Simulation summary

orthorhombic NbAlO₄ (space group P2₁2₁2, no. 18), (100) biaxial strain, ε = -0.5% / evGW0@r2SCAN / computed E_gap 4.15 eV
ZnHg3P8 (space group C2/m), +0.75% biaxial strain in the (100) plane / rVV10 / computed E_gap 0.00 eV
tetragonal Cu₃Ti₂ (space group I4/mmm, no. 139), (001) biaxial strain, ε = +1% / vdW-DF-cx / computed E_gap 0.00 eV
WMoSe4 (space group Cmm2) / LDA / computed E_gap 0.92 eV [experiment: Mo0.5W0.5Se2 (monolayer, P63/mmc): optical gap 1.65 eV (monolayer, 12 K, photoluminescence)]
orthorhombic Sc₂AsSbO₈ (space group Cmmm, no. 65) / r2SCAN+rVV10 / computed E_gap 1.83 eV
monoclinic RhCs₃F₆ (space group C2/m, no. 12), uniaxial [010] strain of +2%, laterally clamped / HSE06 / computed E_gap 4.64 eV
triclinic Sn₃Ba₈GeP₈ (space group P1, no. 1), (001) biaxial strain, ε = -1.6% / PBEsol / computed E_gap 0.41 eV
Be2SnGePAs3 (space group P1), at 0.5 GPa / HLE17 / computed E_gap 1.19 eV
monoclinic CBr₃F₃Ge (space group C2/m, no. 12), at 4 GPa / HSE06+D3 / computed E_gap 4.63 eV
tetragonal BiAsOS₂ (space group P4/nmm, no. 129) / LDA / computed E_gap 0.41 eV
orthorhombic BaBF₅ (space group Pmn2₁, no. 31) / HSE06 / computed E_gap 10.04 eV
AlMn₂B₂ MAB phase, (100) biaxial strain, ε = +1.2% / r2SCAN / computed E_gap 0.00 eV [experiment: unstrained AlMn2B2 (Cmmm): band gap 0 eV (metallic, no gap)]
tetragonal InPd₅Lu₄ (space group P4/mmm, no. 123), in the Sc₄Pd₅In lattice / r2SCAN / computed E_gap 0.00 eV
orthorhombic NaSb₃O₄Br₂ (space group Amm2, no. 38) / HSE06 / computed E_gap 2.48 eV
tetragonal Ni₂Co₅ (space group I4/mmm, no. 139), at 2 GPa / r2SCAN / computed E_gap 0.00 eV
orthorhombic Lu₂S₂Te (space group Immm, no. 71) / TPSSh / computed E_gap 2.40 eV
tetragonal AgCo (space group P4/nmm, no. 129), in the CoPt lattice / PBEsol+SOC / computed E_gap 0.00 eV
orthorhombic ZnBe₃Te₃S (space group Ima2, no. 46) / HSE06 / computed E_gap 2.38 eV
epsilon-MoO₃, uniaxially strained by +3% along [100] / MVS / computed E_gap 2.91 eV [experiment: unstrained MoO3 (Pnma): band gap 2.8 eV (powder, diffuse reflectance)]
CaPdBN (space group P4/nmm), +3% biaxial strain in the (110) plane / r2SCAN+rVV10 / computed E_gap 0.00 eV
trigonal BiGaKH (space group P3m1, no. 156) / r2SCAN / computed E_gap 0.16 eV
AuInO2 (space group P63/mmc), on the lattice of AuBiO2 / optPBE-vdW / computed E_gap 0.00 eV
monoclinic TaLuS₄ (space group P2/m, no. 10) / HSE06+D3(BJ) / computed E_gap 0.56 eV
hexagonal InCu₂AgPd₂ (space group P6̄m2, no. 187) / HSE12s / computed E_gap 0.00 eV
Nb2MoO6 (space group P-31m), P-31m order with 67% unlike pairs / optB88-vdW / computed E_gap 0.00 eV
monoclinic Sn₂SeTe (space group Cm, no. 8), uniaxially strained by -0.5% along [100] / rev-vdW-DF2 / computed E_gap 0.32 eV
triclinic C₆H₁₆O₁₄ (space group P1̄, no. 2) / GW (G0W0@HSE06) / computed E_gap 8.50 eV
monoclinic Co₂Cu₂Ru₃ (space group C2/m, no. 12) / WC / computed E_gap 0.00 eV
trigonal ScSiSe₃ (space group P3̄1m, no. 162), in the ScSiTe₃ lattice / HSE06+D3 / computed E_gap 2.23 eV
Hf3S5Se (space group R3) / HSE06 / computed E_gap 1.73 eV [experiment: Hf3S5Se (alloy, P-3m1): band gap 1.73 eV (300 K, optical absorption edge)]
orthorhombic CrY₂TeO₈ (space group Cmmm, no. 65) / PBEsol / computed E_gap 0.00 eV
monoclinic ReVSe₄ (space group Cm, no. 8), at 2 GPa / r2SCAN+D3(BJ) / computed E_gap 0.00 eV